Calculated properties

## ScHO2 [Cmc21], at 6 GPa
rev-vdW-DF2 results
lowest optical phonon frequency at Γ (imaginary shown as negative): 170.8 1/cm

## SnSi3C4 [Amm2], -1.6% uniaxial strain along [100]
GFN1-xTB (tight binding) results
lowest optical phonon frequency at Γ (imaginary shown as negative): 140.8 1/cm

## As2Se3, two-dimensional crystal, +2.4% biaxial strain in its plane
LDA results
lowest optical phonon frequency at Γ (imaginary shown as negative): 25.63 1/cm

## Cu2FeH6 [Fm-3m]
MACE-MPA-0 (machine-learned potential) results
lowest optical phonon frequency at Γ (imaginary shown as negative): -623.5 1/cm

## trirutile-type Ta2MgO6, at 8 GPa
PBEsol results
lowest optical phonon frequency at Γ (imaginary shown as negative): 41.17 1/cm
average high-frequency dielectric constant: 5.174
polarization-averaged long-wavelength refractive index: 2.275
extraordinary minus ordinary refractive index: 0.109
expt.: Ta2MgO6 (P42/mnm) at ambient pressure: refractive index = 2.07 (in the basal plane, direct focusing in a polarizing microscope)

## trigonal ordered Si0.5Ge0.25Sn0.25 [P3m1]
PET-MAD-S 1.6 (machine-learned potential) results
lowest optical phonon frequency at Γ (imaginary shown as negative): 66.04 1/cm

## tetragonal AgPdMg2 [P4/mmm], +3.6% biaxial strain in the (110) plane
PBE results
lowest optical phonon frequency at Γ (imaginary shown as negative): 75.01 1/cm

## WCrS2Se2 [P3m1], -3% biaxial strain in the (0001) plane, other dimensions held
PET-MAD-S 1.6+D3(BJ) (machine-learned potential) results
lowest optical phonon frequency at Γ (imaginary shown as negative): 19.29 1/cm

## tetragonal TiCuKN2 [P-4m2]
LDA results
lowest optical phonon frequency at Γ (imaginary shown as negative): 100.5 1/cm

## Cu4ICl3 [P-43m], -3% biaxial strain in the (111) plane
LDA results
lowest optical phonon frequency at Γ (imaginary shown as negative): 47.06 1/cm

## tetragonal GaNO4 [I-4]
LDA results
lowest optical phonon frequency at Γ (imaginary shown as negative): 159.2 1/cm

## tetragonal ScLuO2Cl2 [P4mm]
SevenNet-l3i5+D3(BJ) (machine-learned potential) results
remark: doubtful: it relaxed to a cell whose proportions differ from the given one's by over 8%
lowest optical phonon frequency at Γ (imaginary shown as negative): 83.15 1/cm

## Ga2NP [P3m1], -1.2% uniaxial strain along [0001]
PET-MAD-S 1.6 (machine-learned potential) results
lowest optical phonon frequency at Γ (imaginary shown as negative): 100.8 1/cm

## trigonal ordered Sn0.5Si0.5C [P3m1], -1.5% biaxial strain in the (0001) plane
PBEsol results
lowest optical phonon frequency at Γ (imaginary shown as negative): 163.3 1/cm

## ThSb2 [P4/nmm], +1.5% biaxial strain in the (110) plane, other dimensions held
PET-OMat-S (machine-learned potential) results
lowest optical phonon frequency at Γ (imaginary shown as negative): 44.58 1/cm

## orthorhombic Al6InN5As2 [Imm2]
PET-MAD-S 1.6 (machine-learned potential) results
lowest optical phonon frequency at Γ (imaginary shown as negative): 33.51 1/cm